When tetragonal BeMgSi2As4 in I-42m, No. 121 (cell parameters taken from BeMgGe2As4) is calculated with DFT (PBEsol) (remark: without LO-TO splitting), the highest zone-center phonon frequency is 485 cm-1.

When hexagonal WPd3 in P6_3/mmc, No. 194 is calculated with BEEF-vdW (remark: without LO-TO splitting), the highest zone-center phonon frequency is 226 cm-1.

When tetragonal ordered CuS0.5Te0.5 in P-4m2, No. 115 is calculated with PET-OMat-S (machine-learned potential) (remark: without LO-TO splitting), the highest zone-center phonon frequency is 311 cm-1.

We ran BLYP on trigonal GaSnIO6 in P312, No. 149 (remark: without LO-TO splitting) and found that its highest zone-center phonon frequency is 578 cm-1.

When full-Heusler MnCo2Sn (+3% strain along the [110] axis, no transverse cell relaxation) is calculated with HSE06 hybrid DFT (remark: doubtful; without LO-TO splitting), the highest zone-center phonon frequency is 229 cm-1.

When orthorhombic Cu2GeSe3 in Imm2 (+1% biaxial strain in the (010) plane, other dimensions held) is calculated with PET-OMat-S (machine-learned potential) (remark: without LO-TO splitting), the highest zone-center phonon frequency is 246 cm-1.

When CaRe2O8 in P-3m1 (on the lattice of CaMn2O8) is calculated with PET-OMat-S+D3(BJ) (machine-learned potential) (remark: without LO-TO splitting), the highest zone-center phonon frequency is 1032 cm-1.

When rhombohedral BeZn3Te4 in R3m, No. 160 (under +4.5% shear between [1-100] and [0001]) is calculated with DFT (PBEsol) (remark: without LO-TO splitting), the highest zone-center phonon frequency is 467 cm-1.

When yavapaiite-type SrGeP2O8 in C2/m, No. 12 (under uniaxial strain of +0.5% in the [010] direction) is calculated with r2SCAN meta-GGA (remark: without LO-TO splitting), the highest zone-center phonon frequency is 1207 cm-1.

We ran PET-OMat-S (machine-learned potential) on rock salt ScS in Fm-3m, No. 225 (remark: without LO-TO splitting) and found that its highest zone-center phonon frequency is 304 cm-1.

We ran HSE06 hybrid DFT on InTe-II (remark: without LO-TO splitting) and found that its highest zone-center phonon frequency is 79 cm-1.

We ran HSE06 hybrid DFT on LuH2S2Cl in P21/m (remark: without LO-TO splitting) and found that its highest zone-center phonon frequency is 2710 cm-1.

When orthorhombic Sr3AsBi in Pmmn, No. 59 is calculated with DFT (PBEsol) (remark: without LO-TO splitting), the highest zone-center phonon frequency is 162 cm-1.

We ran r2SCAN meta-GGA on cubic MgZrRu4 in F-43m, No. 216 (+3% (001) biaxial strain) (remark: without LO-TO splitting) and found that its highest zone-center phonon frequency is 300 cm-1.

We ran DFT (PBEsol) on orthorhombic LaYMn2Co2As4 in C222, No. 21 (cell parameters taken from LaYMn2Co2P4) (remark: without LO-TO splitting) and found that its highest zone-center phonon frequency is 393 cm-1.

When rhombohedral NaK4NBr2 in R-3m, No. 166 is calculated with MACE-MPA-0 (machine-learned potential) (remark: doubtful: it relaxed to a cell whose proportions differ from the given one's by over 8%; without LO-TO splitting), the highest zone-center phonon frequency is 292 cm-1.

When tetragonal SrRhGa in P4/nmm, No. 129 (-1.5% (001) biaxial strain) is calculated with r2SCAN meta-GGA (remark: without LO-TO splitting), the highest zone-center phonon frequency is 239 cm-1.

We ran rVV10 on trigonal ScGe2SbSe5 in P3m1, No. 156 (remark: without LO-TO splitting) and found that its highest zone-center phonon frequency is 258 cm-1.

When tetragonal HfPt2 in I4/mmm, No. 139 is calculated with r2SCAN meta-GGA (remark: without LO-TO splitting), the highest zone-center phonon frequency is 155 cm-1.

We ran EAM (force field) on TaCu2 in I4/mmm (remark: without LO-TO splitting) and found that its highest zone-center phonon frequency is 232 cm-1.

We ran PET-MAD-S 1.6 (machine-learned potential) on trigonal Ca2NH in P-3m1, No. 164 (remark: without LO-TO splitting) and found that its highest zone-center phonon frequency is 756 cm-1.

When tetragonal Hg3SeTe2 in I-4m2, No. 119 is calculated with PET-OMAD-S (machine-learned potential) (remark: without LO-TO splitting), the highest zone-center phonon frequency is 146 cm-1.

When W2Mo2SSe7 in P3m1 is calculated with r²SCAN+rVV10 (remark: without LO-TO splitting), the highest zone-center phonon frequency is 436 cm-1.

We ran rVV10 on rhombohedral SnGeTe3 in R-3, No. 148 (remark: without LO-TO splitting) and found that its highest zone-center phonon frequency is 174 cm-1.

When chalcostibite CuSbS2 in Pnma, No. 62 (biaxially strained by -2.4% in the (001) plane, cell otherwise fixed) is calculated with r2SCAN meta-GGA (remark: without LO-TO splitting), the highest zone-center phonon frequency is 360 cm-1. Experimentally, CuSbS2 (chalcostibite, Pnma) has a highest zone-centre phonon of 335 cm⁻¹ (film, Raman).

We ran BEEF-vdW on stannite Cu2ZnSiTe4 in I-42m, No. 121 (+2.4% (100) biaxial strain) (remark: without LO-TO splitting) and found that its highest zone-center phonon frequency is 324 cm-1.

When A15 V3Pt in Pm-3n, No. 223 (+1.6% (001) biaxial strain) is calculated with HSE06 hybrid DFT (remark: without LO-TO splitting), the highest zone-center phonon frequency is 289 cm-1.

We ran r2SCAN meta-GGA on Pd2Cu2Sn in I4mm (on the lattice of Au2Cu2Sn) (remark: without LO-TO splitting) and found that its highest zone-center phonon frequency is 155 cm-1.

We ran r2SCAN meta-GGA on MgSn2Zn2O5 in R3m (remark: without LO-TO splitting) and found that its highest zone-center phonon frequency is 566 cm-1.

When rhombohedral CsClF6 in R-3, No. 148 is calculated with PBEsol+D3(BJ) (remark: without LO-TO splitting), the highest zone-center phonon frequency is 586 cm-1.

When rhombohedral Sr2LaTaO6 in R-3, No. 148 (cell parameters taken from Ca2LaTaO6) is calculated with DFT (PBEsol) (remark: without LO-TO splitting), the highest zone-center phonon frequency is 813 cm-1.

When tetragonal FeRh2Sb in I4/mmm, No. 139 is calculated with SevenNet-l3i5 (machine-learned potential) (remark: without LO-TO splitting), the highest zone-center phonon frequency is 171 cm-1.